According to rSCAN, SrCu$_2$S$_2$ (I4/mmm, #139) (on the lattice of BaCu2S2) has a calculated band gap of 1.18 eV.
At the PBEsol level, CoPt$_3$Ni$_2$ (P2/m, #10) shows a calculated band gap of 0.00 eV.
According to PBEsol, SnSi2Ge3 (I-4m2) (+0.75% biaxial strain in the (001) plane) (remark: doubtful: the gap is so narrow that the bands may be crossed or inverted) has a calculated band gap of 0.11 eV.
According to r²SCAN+rVV10, SnMoS$_4$ (P$\bar{6}$m2, #187) (-1.2% biaxial strain in the (0001) plane) has a calculated band gap of 0.32 eV.
As measured, SrTiO3 (Pm-3m) has a band gap of 3.2 eV (powder, photoelectrochemical photocurrent spectrum). According to GW (G₀W₀@LDA), cubic SrTiO$_3$ (Pm$\bar{3}$m, #221) has a calculated band gap of 3.27 eV.
At the optB86b-vdW level, LiLaCdAs2 (Pmmm) (at 5 GPa) shows a calculated band gap of 0.00 eV.
According to PBE, Al$_3$P$_2$As (P3m1, #156) (-1.2% uniaxial strain along [0001]) has a calculated band gap of 1.42 eV.
According to HSE06, Ag$_2$BiNbO$_6$ (R$\bar{3}$, #148) (at 2 GPa) (remark: doubtful: the step to a band edge, which was taken from another method's bands, may not hold here) has a calculated band gap of 1.16 eV.